Computed values

Compound  System  Method  Reciprocal of the direction-averaged inverse hole effective mass [m₀]  experimental value
rhombohedral MoS2  -0.5% (0001) biaxial strain  GGA-PBE  0.707  unstrained MoS2 (2H, P63/mmc): hole mass = 0.8 m_e (in the basal plane, 20 K, ARPES)